Simulation summary

At the OFR2 level, WOs$_{3}$P$_{6}$Sb$_{2}$ (Cm) shows a calculated E$_{g}$ of 0.00 eV.
At the MACE-MPA-0 (machine-learned potential) level, HfGe$_{2}$SiO$_{8}$ (Cmmm) shows a bulk modulus K of 223 GPa.
According to r2SCAN meta-GGA, Li3CuBr6 (R3) (remark: doubtful: the gap is so narrow that the bands may be inverted) has a hole conductivity effective mass (directional harmonic mean) of 0.862 m0.
According to DFT (PBEsol), TiNb$_{3}$Co$_{7}$Ag (R3m) has an average DOS within approximately ±0.4 eV of the Fermi level of 1.365 states/eV per atom.
At the HSE06 hybrid DFT level, TiNbSi$_{4}$ (C2/m) (biaxially strained by +3% in the (001) plane) shows an average DOS within approximately ±0.4 eV of the Fermi level of 0.341 states/eV per atom.
At the DFT (PBEsol) level, BaBiSe3 (P-1) shows a mean atomic volume of 31.3 Å^3/atom. As measured, BaBiSe3 (P212121) has a volume of 30.14 Å³/atom (diffraction).
According to HSE06 hybrid DFT, CuMoSe4 (P1) (P1 order with 50% unlike pairs) (remark: doubtful: it includes the strain energy of another functional's geometry) has a formation energy from the elements of -0.13 eV atom⁻¹.
At the DFT (PBEsol) level, Cu2FeAlO4 (P-3m1) shows an average DOS within approximately ±0.4 eV of the Fermi level of 0.337 states/eV per atom, a spin polarisation of the electronic states near the Fermi level of -91.98 % and a largest local spin magnetic moment μ$_{spin}$ of 0.993 μ_B.